orthorhombic Al12 Nb1 Ta1 W2 in Pmmm by DFT-PBEsol → N(E) within ~0.4 eV of EF 0.410 states/eV per atom
Hf3Zr3CN5 in Cm, +2% uniaxial strain along [100] by DFT-PBE → N(E) within ~0.4 eV of EF 0.267 states/eV per atom, strain energy per atom 5.346 meV atom⁻¹, σ_uniaxial (tensile > 0) 6.989 GPa
hexagonal Fe1 N2 W1 in P-6m2, sheared by +0.75% between the [11-20] and [0001] axes by DFT-PBEsol → N(E) within ~0.4 eV of EF 0.554 states/eV per atom, largest local spin magnetic moment μ_spin 2.392 Bohr magnetons, strain energy per atom 0.045 meV atom⁻¹, τ_shear 0.315 GPa
monoclinic Hf1 O8 Ti2 W1 in Pm by DFT-PBEsol → N(E) within ~0.4 eV of EF 0.471 states/eV per atom
hexagonal Mo2 Se8 V1 W1 in P-6m2, +1% equibiaxial strain in (0001) by rVV10 → N(E) within ~0.4 eV of EF 0.172 states/eV per atom, spin polarization ratio near the Fermi energy -25.33 %, largest local spin magnetic moment μ_spin 0.824 Bohr magnetons
rhombohedral Co1 Ir1 Ru2 Si8 in R3m by DFT-PBE → N(E) within ~0.4 eV of EF 0.417 states/eV per atom
tetragonal Pt3 Zn1 in P4/mmm, fixed FePt3 cell by DFT-PBE → N(E) within ~0.4 eV of EF 0.744 states/eV per atom
trigonal C2 Mo3 N4 Zr3 in P-3m1 by DFT-PBE → N(E) within ~0.4 eV of EF 0.483 states/eV per atom
RuCoPt2Si8 in P2/m, at 2.5 GPa by revTPSS → N(E) within ~0.4 eV of EF 0.282 states/eV per atom
Y10Ge3Si3 in P-62m by DFT-PBEsol (remark: doubtful: the average over energy may be far from the value at the Fermi level itself, and can even change the other way) → N(E) within ~0.4 eV of EF 0.658 states/eV per atom
monoclinic Hf1 O4 W1 in C2/m by DFT-r2SCAN → N(E) within ~0.4 eV of EF 0.307 states/eV per atom
Fe2NiB in I-4, +0.5% biaxial strain in the (001) plane by DFT-PBEsol → N(E) within ~0.4 eV of EF 0.909 states/eV per atom, spin polarization ratio near the Fermi energy -21.80 %, largest local spin magnetic moment μ_spin 1.902 Bohr magnetons, strain energy per atom 0.649 meV atom⁻¹, direction-averaged in-plane stress σip (positive for tension) 2.240 GPa
W8CoNiSi2 in P422 by DFT-PBEsol → N(E) within ~0.4 eV of EF 0.559 states/eV per atom
trigonal C7 Ge1 Si8 in P3m1, under 2 GPa pressure by GFN1-xTB (tight binding) → N(E) within ~0.4 eV of EF 0.142 states/eV per atom
FeCo2IrAl8 in P4/mmm, at 4 GPa by DFT-PBE → N(E) within ~0.4 eV of EF 0.558 states/eV per atom
trigonal Al10 Nb1 W1 in P312, +1.5% equibiaxial strain in (0001) by revTPSS (remark: doubtful) → N(E) within ~0.4 eV of EF 0.315 states/eV per atom
monoclinic Hf3 N2 Ti1 in Cc by DFT-PBE → N(E) within ~0.4 eV of EF 0.471 states/eV per atom
monoclinic Nb2 S5 Se2 Te1 W2 in Pm, sheared by +3.38% between the [010] and [100] axes by DFT (LDA) → N(E) within ~0.4 eV of EF 0.346 states/eV per atom
hexagonal Ge3 Ru8 Si1 in P-6m2, fixed Co8SiGe3 cell by DFT-r2SCAN (remark: doubtful: the average over energy may be far from the value at the Fermi level itself, and can even change the other way) → N(E) within ~0.4 eV of EF 0.947 states/eV per atom
tetragonal Al2 Ir1 in I4/mcm, fixed Al2Cu cell by DFT-PBE → N(E) within ~0.4 eV of EF 0.646 states/eV per atom, spin polarization ratio near the Fermi energy -2.84 %, largest local spin magnetic moment μ_spin 0.218 Bohr magnetons, polarization-averaged intraband plasma energy 6.268 eV, Drude plasma frequency for light polarized in the basal plane 6.730 eV, ħω_p,c 5.222 eV
hexagonal Co9 Ir1 Rh2 in P-62m, +0.75% equibiaxial strain in (0001) by DFT-PBE (remark: doubtful: the average over energy may be far from the value at the Fermi level itself, and can even change the other way) → N(E) within ~0.4 eV of EF 1.137 states/eV per atom
rhombohedral C7 Ta5 W2 in R-3m by rev-vdW-DF2 → N(E) within ~0.4 eV of EF 0.363 states/eV per atom
trigonal C2 Ge1 Si9 in P3m1, +0.75% equibiaxial strain in (0001) by optB86b-vdW → N(E) within ~0.4 eV of EF 0.085 states/eV per atom
monoclinic Ge7 Pb3 Si4 in Cm, fixed Sn3Si4Ge7 cell by DFT (LDA) → N(E) within ~0.4 eV of EF 0.115 states/eV per atom
Hf3TiW8 in R3m by DFT-r2SCAN → N(E) within ~0.4 eV of EF 0.424 states/eV per atom
delta-TaN by DFT-PBEsol → N(E) within ~0.4 eV of EF 0.401 states/eV per atom
Mo2VReS8 in Pmm2, +2% biaxial strain in the (010) plane by DFT (LDA) → N(E) within ~0.4 eV of EF 0.358 states/eV per atom, strain energy per atom 9.329 meV atom⁻¹, direction-averaged in-plane stress σip (positive for tension) 4.639 GPa
monoclinic Hf3 O8 W1 in P2/m, fixed WRu3O8 cell by DFT (LDA) → N(E) within ~0.4 eV of EF 0.377 states/eV per atom
hexagonal P6 Ta5 in P6_3/mcm, +1.5% equibiaxial strain in (10-10) by DFT-PBEsol → N(E) within ~0.4 eV of EF 0.417 states/eV per atom, strain energy per atom 5.780 meV atom⁻¹, direction-averaged in-plane stress σip (positive for tension) 3.779 GPa
cubic Cs1 O6 Se2 in Fd-3m by DFT-r2SCAN → N(E) within ~0.4 eV of EF 0.065 states/eV per atom
CuAl2-type CrSb2 in I4/mcm, spins alternating (001) planes by WC → N(E) within ~0.4 eV of EF 0.925 states/eV per atom, largest local spin magnetic moment μ_spin 2.742 Bohr magnetons [measured: CrSb2 (orthorhombic marcasite, Pnnm): ordered moment = 1.9 μB (for Cr, neutron diffraction)]
cubic Na1 Zn13 in Fm-3c by RPBE → N(E) within ~0.4 eV of EF 0.157 states/eV per atom